{"compound": "MgCdZn4O6", "space_group": "#156", "method": "CHGNet 0.3.0 (machine-learned potential)", "mean atomic volume [A^3/atom]": 13.1}
{"compound": "Co2NiSi6", "space_group": "#164", "system": "16 GPa", "method": "GFN1-xTB (tight binding)", "mean atomic volume [A^3/atom]": 12.8}
{"compound": "CdZnSeTe", "space_group": "#160", "system": "under biaxial strain of -1.6% in the (0001) plane", "method": "Stillinger-Weber (force field)", "mean atomic volume [A^3/atom]": 27.5}
{"compound": "AuAg2PdIn", "space_group": "#160", "method": "DFT (PBEsol)", "mean atomic volume [A^3/atom]": 17.3}
{"compound": "anti-CdI2-type Ta2C", "expt.": "volume 13.77 Å³/atom (293 K, diffraction)", "method": "DFT (PBEsol)", "mean atomic volume [A^3/atom]": 13.6}
{"compound": "Pb3CdTaP4", "space_group": "#215", "system": "8 GPa", "method": "r2SCAN meta-GGA", "mean atomic volume [A^3/atom]": 25.3}
{"compound": "NbSSe", "space_group": "#156", "method": "GFN1-xTB (tight binding)", "mean atomic volume [A^3/atom]": 16.3}
{"compound": "Hf2ZrSe6", "space_group": "#164", "system": "under biaxial strain of -2.4% in the (0001) plane", "method": "PET-OMat-S+D3(BJ) (machine-learned potential)", "mean atomic volume [A^3/atom]": 23.4}
{"compound": "GeSi2N4", "space_group": "#6", "system": "under biaxial strain of -2% in the (001) plane", "method": "DFT (PBE)", "mean atomic volume [A^3/atom]": 11.1}
{"compound": "dolomite CaMgC2O6", "space_group": "#148", "expt.": "volume 10.69 Å³/atom (diffraction)", "method": "r2SCAN meta-GGA", "mean atomic volume [A^3/atom]": 10.7}
{"compound": "CoNiSi4", "space_group": "R-3m", "method": "PW91", "mean atomic volume [A^3/atom]": 13.2}
{"compound": "21R-SiC", "space_group": "#160", "system": "under biaxial strain of -0.8% in the (10-10) plane", "expt.": "unstrained SiC (P3m1): volume 10.34 Å³/atom (diffraction)", "method": "DFT (PBEsol)", "mean atomic volume [A^3/atom]": 10.2}
{"compound": "Li2PdO2", "space_group": "Immm", "expt.": "volume 10.41 Å³/atom (diffraction)", "method": "MACE-MPA-0 (machine-learned potential)", "mean atomic volume [A^3/atom]": 10.8}
{"compound": "HfPtS4", "space_group": "#10", "system": "ε_[100] = -2%, uniaxial", "method": "PBE+D3(BJ)", "mean atomic volume [A^3/atom]": 19.4}
{"compound": "Sn2GeSiO8", "space_group": "Pmmm", "system": "-1% biaxial strain in the (100) plane", "method": "DFT (PBE)", "mean atomic volume [A^3/atom]": 10.7}
{"compound": "CrNbN2", "space_group": "#123", "method": "DFT (PBEsol)", "mean atomic volume [A^3/atom]": 9.7}
{"compound": "Tb2Cr4Si5", "space_group": "#72", "method": "DFT (PBE)", "mean atomic volume [A^3/atom]": 14.9}
{"compound": "W3MoSe8", "space_group": "#25", "system": "ε_[100] = +0.8%, uniaxial", "method": "GFN1-xTB (tight binding)", "mean atomic volume [A^3/atom]": 19.2}
{"compound": "TaC", "space_group": "#156", "system": "6 GPa", "expt.": "TaC (Fm-3m) at ambient pressure: volume 11.04 Å³/atom (diffraction)", "method": "r2SCAN meta-GGA", "mean atomic volume [A^3/atom]": 13.6}
{"compound": "Ru11Rh", "space_group": "Pmm2", "method": "DFT (PBE)", "mean atomic volume [A^3/atom]": 13.8}
{"compound": "CsCl-type TlI", "space_group": "Pm-3m", "expt.": "volume 36.99 Å³/atom (diffraction)", "method": "DFT (PBE)", "mean atomic volume [A^3/atom]": 39.4}
{"compound": "LaPt3B", "space_group": "#221", "system": "4 GPa", "method": "r2SCAN meta-GGA", "mean atomic volume [A^3/atom]": 16.7}
{"compound": "GaAl5P3As3", "space_group": "#156", "system": "under biaxial strain of -1% in the (0001) plane", "method": "PBEsol+D3(BJ)", "mean atomic volume [A^3/atom]": 20.9}
{"compound": "PbSnHgS3", "space_group": "#107", "method": "DFT (PBEsol)", "mean atomic volume [A^3/atom]": 23.5}
{"compound": "4H-GeC", "space_group": "#186", "system": "initial structure: P63mc", "method": "r2SCAN meta-GGA", "mean atomic volume [A^3/atom]": 11.9}
{"compound": "PbGeCO", "space_group": "#160", "method": "DFT (PBEsol)", "mean atomic volume [A^3/atom]": 15.8}
{"compound": "Ta4NbN5", "space_group": "P-6m2", "method": "DFT (PBEsol)", "mean atomic volume [A^3/atom]": 10.6}
{"compound": "cubic SrTiO3", "space_group": "#221", "system": "under biaxial strain of -1.5% in the (001) plane", "expt.": "unstrained SrTiO3 (Pm-3m): volume 11.85 Å³/atom (diffraction)", "method": "MACE-MPA-0 (machine-learned potential)", "mean atomic volume [A^3/atom]": 12.0}
{"compound": "Cd2As3I", "space_group": "#15", "expt.": "volume 26.35 Å³/atom (diffraction)", "method": "PET-MAD-S 1.6 (machine-learned potential)", "mean atomic volume [A^3/atom]": 27.2}
{"compound": "Au", "space_group": "#225", "system": "under biaxial strain of -1.5% in the (001) plane", "expt.": "unstrained Au (Fm-3m): volume 16.88 Å³/atom (293 K, diffraction)", "method": "PET-OMat-S (machine-learned potential)", "mean atomic volume [A^3/atom]": 17.9}
{"compound": "ZrSi2Ge3", "space_group": "I-4m2", "method": "SevenNet-l3i5 (machine-learned potential)", "mean atomic volume [A^3/atom]": 23.5}
{"compound": "Gd2SmPb3Ge2", "space_group": "#63", "method": "PBE+U", "mean atomic volume [A^3/atom]": 26.6}